DFT results

When Li3Hg3Sn (R3m) is calculated with r²SCAN+rVV10, the bulk elastic modulus is 41 GPa. We ran DFT (PBEsol) on a (110) slab of HfAu2 (I4/mmm) and found that its workfunction is 4.54 eV. When a (01-12) slab of Hf8C5 (R-3m) is calculated with r2SCAN meta-GGA, the surface energy per unit area is 2.03 J/m2. When Ba2BiNbO6 (R-3) is calculated with r2SCAN meta-GGA, the electronic dielectric permittivity ε_el (r2SCAN meta-GGA) is 5.46. When Cd(C4H3O2N2)Cl·H2O (P21/c) is calculated with r²SCAN+rVV10, the volume per atom is 10.7 Å³ per atom. Experimentally, it has a volume of 11.52 Å³/atom (293 K, diffraction). When Sb3Te4 (R-3m) is calculated with r²SCAN+rVV10, the ρ is 6.50 g/cm3, the energy above the convex hull of competing phases is 66 meV/atom, the cohesive energy (E_coh) is 2.69 eV/atom and the electronic DOS g(E_F) is 0.51 per eV per atom. When Ti(CO3)2 (P21/c) is calculated with r2SCAN meta-GGA, the total magnetic moment per atom is 0.00 μB/atom. We ran r2SCAN meta-GGA on Rh2SnAs (Pmn21) and found that its bulk elastic modulus is 159 GPa. We ran r2SCAN meta-GGA on Pd5Se2 (C2/c) and found that its bulk elastic modulus is 128 GPa. We ran TASK on SrCa6O(PO4)4 (R-3m) and found that its computed min. direct gap minus E_g (TASK mGGA) is 0.00 eV. We ran DFT (PBEsol) on CuAl35As36 (P-3m1) and found that its total magnetic moment per atom is 0.00 μB/atom. We ran HSE06 hybrid DFT on GdBrF2 (P21/m) and found that its computed smallest valence-to-conduction band separation at the same k-point is 5.36 eV and its computed fundamental gap including spin–orbit effects is 5.13 eV. When YTa3C4 (Cmmm) is calculated with r2SCAN meta-GGA, the volume per atom is 12.0 Å³ per atom. We ran r2SCAN meta-GGA on a (001) slab of SrZnAl (C2/m) and found that its surface energy per unit area is 0.50 J/m2. When a (11-1) slab of Au3Al(NO2)4(NO3)16 (P-1) is calculated with r²SCAN+rVV10 (remark: may be polar), the surface energy per unit area is 0.30 J/m2. We ran r2SCAN meta-GGA on a (20-1) slab of Cu8Mg4Ge4Te15Cl (Cm) and found that its surface energy per unit area is 0.32 J/m2.